Computed values

PBEsol run on ScAuGe [P63mc], -4.5% biaxial strain in the (0001) plane finished: volume = 17.3 Å³ per atom [measured: unstrained ScAuGe (P63mc): volume = 18.34 Å³/atom (diffraction)]